Calculated properties

GAM predicts that Y<sub>4</sub>Ba<sub>3</sub>O<sub>9</sub> (space group R3) has a formation energy of -2.80 eV/atom. SCAN gives TaNbAsP (space group Pmm2) (-2% biaxial strain in the (001) plane) a density of states within about 0.2 eV of the Fermi level of 0.124 states/eV per atom. MACE-MPA-0 (machine-learned potential) gives PdMoTi<sub>4</sub> (space group P4/mmm) (remark: doubtful: the cell is unstable against strain in DFT) an elastic constant C44 of 24.46 GPa, a Poisson's ratio (Hill average) of 0.400, a longitudinal speed of sound in a polycrystal of 5.227 km/s, a transverse speed of sound in a polycrystal of 2.130 km/s and an elastic Debye temperature of 284.1 K. DFT-HSE06 gives MnScAgCl<sub>6</sub> (space group P312) a calculated band gap of 3.95 eV. DFT-PBEsol predicts that CdK<sub>2</sub>Cs<sub>2</sub>P<sub>2</sub> (space group R-3m) has a bulk modulus of 16 GPa. HSE06+D3(BJ) predicts that Sn<sub>3</sub>S<sub>2</sub>Se<sub>4</sub> (space group P3m1) (-1% axial strain in the [0001] direction) has a lowest optical phonon at the zone centre (negative if imaginary) of 26.18 cm⁻¹. DFT-PBEsol predicts that In<sub>2</sub>ZnZr (space group P4/mmm) has a formation energy of -0.32 eV/atom. rev-vdW-DF2 predicts that Ni<sub>2</sub>SrBaSi<sub>2</sub> (space group P4mm) (lattice parameters set to BaCaNi<sub>2</sub>Si<sub>2</sub> values) has a density of states within about 0.2 eV of the Fermi level of 0.763 states/eV per atom. DFT-PBEsol gives Sn<sub>2</sub>HfGeO<sub>8</sub> (space group Cmmm) a bulk modulus of 207 GPa. DFT-HSE06 gives Cd<sub>4</sub>CsAs<sub>3</sub> (space group P4/mmm) a calculated smallest direct gap of 0.821 eV. DFT-PBEsol gives InHf<sub>2</sub>N (space group R3m) an elastic constant C13 of 103.6 GPa, an elastic constant C33 of 254.6 GPa, an elastic constant C44 of 94.53 GPa, a Drude plasma energy (mean over directions) of 3.903 eV, a Drude plasma energy (in the basal plane) of 4.285 eV and a Drude plasma energy (along c) of 2.995 eV. DFT (LDA) gives spinel magnesium orthosilicate (remark: doubtful: it includes the strain energy of another functional's geometry) a formation energy of -3.14 eV/atom. Experiment gives it a formation enthalpy of -2130 kJ/mol, or -3.15 eV/atom (298.15 K). r2SCAN0+SOC gives Al3Ga2NPAs3 (space group Cm) an energy of mixing from Ga5NPAs3 and Al5NPAs3 in the Cm structure of 44.91 meV/atom. DFT-PBEsol predicts that MgGeN2 (space group P3m1) has an elastic constant C33 of 281.1 GPa, an elastic constant C44 of 55.05 GPa, a Poisson's ratio (Hill average) of 0.280, a longitudinal speed of sound in a polycrystal of 7.363 km/s, a transverse speed of sound in a polycrystal of 4.071 km/s and an elastic Debye temperature of 590.3 K. DFT-HSE06 predicts that W<sub>2</sub>GaCuO<sub>6</sub> (space group R3) (biaxially strained by +1.6% in the (0001) plane, cell otherwise fixed) has a calculated band gap of 0.00 eV. r2SCAN+SOC gives NiMg<sub>2</sub>O<sub>3</sub> (space group Immm) a net magnetic moment of 0.00 μB/atom.